{"formula": "In5Al3As8", "sg": "Pm, no. 6", "case": "neutral vacancy on the indium sublattice (V_In) (site 1 of 5), 32-site supercell, all Δμ = 0 relative to the elemental phases", "xc": "DFT (LDA)", "remark": "doubtful", "formation energy [eV]": 3.11}
{"formula": "Mn3Fe4", "sg": "C2/m, no. 12", "case": "(100)-oriented surface, 8.0 Å thin film", "xc": "HISS", "remark": "doubtful", "work function [eV]": 4.05}
{"formula": "Cu2InAlTe4", "sg": "I-4", "case": "(100) surface, 12.2 Å film", "xc": "DFT-HSE06", "electron affinity [eV]": 3.44}
{"formula": "MgAl2Nb6C3", "sg": "Cm, no. 8", "xc": "DFT (LDA)", "density of states within about 0.4 eV of the Fermi level [states/eV per atom]": 0.396}
{"formula": "Ru3Co2Ni2", "sg": "Cm", "xc": "MACE-MPA-0 (machine-learned potential)", "formation energy [eV/atom]": 0.15}
{"formula": "Sc5HfCu4", "sg": "P4/mmm", "case": "Ta substituting for Hf, 1 in 4", "xc": "PET-OMat-S (machine-learned potential)", "substitution energy [eV]": 0.37}
{"formula": "TaSi2C3", "sg": "Cmc2_1, no. 36", "xc": "DFT-PBEsol", "density of states within about 0.4 eV of the Fermi level [states/eV per atom]": 0.264}
{"formula": "SrPdAl3", "case": "(100) thin film, roughly 13 Å in thickness, outermost Al sites occupied by Mg", "xc": "mBEEF", "work function [eV]": 3.56}
{"formula": "Sc4Se3STe2", "sg": "Cm, no. 8", "xc": "TM", "remark": "doubtful: it includes the strain energy of another functional's geometry", "formation energy [eV/atom]": -1.57}
{"formula": "MgPbSe2", "sg": "R3m, no. 160", "case": "(11-20)-oriented surface, 10.0 Å thin film", "xc": "DFT-HSE06", "surface energy [J/m2]": 0.31}
{"formula": "RhPd3", "sg": "I4/mmm, no. 139", "case": "(100)-oriented surface, 5.8 Å thin film", "xc": "DFT-PBEsol", "mean distance to the nearest neighbour [Å]": 2.672, "distance between the film's outermost nuclei [Å]": 3.837, "shortest distance between two atoms [Å]": 2.646}
{"formula": "Sc4Au3In", "sg": "R-3m", "xc": "DFT-HSE06", "calculated band gap [eV]": 0.00}
{"formula": "chalcopyrite-type ZnSnP2", "case": "substitutional zirconium impurity at the zinc site (Zr_Zn), 1/10 substitution", "xc": "r2SCAN+D3(BJ)", "net spin moment of the cell [μB]": 2, "largest spin moment on one atom [μB]": 0.700}
{"formula": "BaCaMn2O5", "sg": "P4/mmm, no. 123", "case": "neutral vacancy on the manganese sublattice (V_Mn), 36-site supercell, all Δμ = 0 relative to the elemental phases", "xc": "r2SCAN+rVV10", "remark": "not the ground state; doubtful: it includes the strain energy of another functional's geometry", "formation energy [eV]": 4.01}
{"formula": "Y6Ir3Co2NiZn3", "sg": "Imm2, no. 44", "xc": "SOGGA", "remark": "doubtful: it includes the strain energy of another functional's geometry", "energy of mixing from Y2IrCoZn and Y2IrNiZn in the Imm2 structure [meV/atom]": 0.110}
{"formula": "beta-RbCuC2", "case": "(110)-oriented surface, 12.6 Å thin film", "xc": "DFT-r2SCAN", "surface energy [J/m2]": 0.17}
{"formula": "Sr2IrPt3Ga4", "sg": "P-4m2", "case": "neutral Ga-on-Pt antisite (4-fold site), 30-atom cell, from the pure elements", "xc": "DFT-PBEsol", "remark": "doubtful: it relaxed to a cell whose proportions differ from the given one's by over 8%", "formation energy [eV]": 1.45}
{"formula": "La2ScFeO6", "sg": "P-1", "case": "neutral O interstitial, 30-atom cell", "xc": "DFT-PBEsol", "remark": "not the ground state", "net spin moment of the cell [μB]": 15, "largest spin moment on one atom [μB]": 3.865}
{"formula": "Fe4NiGa2", "sg": "R-3m, no. 166", "case": "neutral carbon in an interstitial position (C_i), 28-atom host supercell", "xc": "r2SCAN+rVV10", "remark": "doubtful", "net spin moment of the cell [μB]": 38.98}
{"formula": "Hf3Zr3MnSn2", "sg": "P31m, no. 157", "case": "neutral native tin interstitial (Sn_i), 27-atom host supercell", "xc": "HISS", "density of states within about 0.4 eV of the Fermi level [states/eV per atom]": 0.446}
{"formula": "SrAu2Ga2", "sg": "Cmme, no. 67", "xc": "DFT-r2SCAN", "density of states within about 0.4 eV of the Fermi level [states/eV per atom]": 0.413}
{"formula": "Nb4Au", "sg": "C2/m, no. 12", "case": "(001)-oriented surface, 5.4 Å thin film", "xc": "r2SCAN+rVV10", "work function [eV]": 3.83}
{"formula": "K4AuCuAsP", "sg": "Cm", "xc": "DFT-r2SCAN", "volume [Å³/atom]": 27.6}
{"formula": "In3PAsSb", "sg": "Pm", "case": "S substituting for As (site 1 of 2), 1 in 4", "xc": "DFT (LDA)", "remark": "doubtful: it includes the strain energy of another functional's geometry", "substitution energy [eV]": -0.29}
{"formula": "Cu2ZnI4", "sg": "I-42m, no. 121", "xc": "PET-MAD-S 1.6 (machine-learned potential)", "remark": "without LO-TO splitting", "highest zone-center phonon [cm-1]": 177}
{"formula": "delafossite CuGaO2", "expt.": "band gap = 2.55 eV (powder, optical absorption)", "xc": "DFT-HSE06", "calculated widest gap near the Fermi level [eV]": 2.428, "calculated gap between filled and empty levels [eV]": 2.428}
{"formula": "La3As2S", "sg": "P-3m1, no. 164", "xc": "PET-MAD-S 1.6 (machine-learned potential)", "bulk modulus [GPa]": 64}
{"formula": "Ti4Ta3NbC8", "sg": "C2/m, no. 12", "xc": "DFT-PBEsol", "formation energy [eV/atom]": -0.85}
{"formula": "Si6CSn4Ge", "sg": "P1, no. 1", "xc": "SevenNet-0 (machine-learned potential)", "volume [Å³/atom]": 22.6}
{"formula": "Pd2AuZn3", "sg": "P4/mmm, no. 123", "case": "neutral palladium antisite on the gold site (Pd_Au), 24-site supercell, all Δμ = 0 relative to the elemental phases", "xc": "DFT-PBEsol", "formation energy [eV]": -0.74}
{"formula": "Pb2Si5Ge3O18", "sg": "Pm, no. 6", "xc": "BEEF-vdW", "remark": "doubtful: it includes the strain energy of another functional's geometry", "formation energy [eV/atom]": -2.17}
{"formula": "YAlO3", "case": "(010) thin film, slab thickness of about 11 Å, indexed in the ordered cell, O atoms nearest the surface replaced with Se", "xc": "DFT-HSE06", "electron affinity [eV]": 4.14}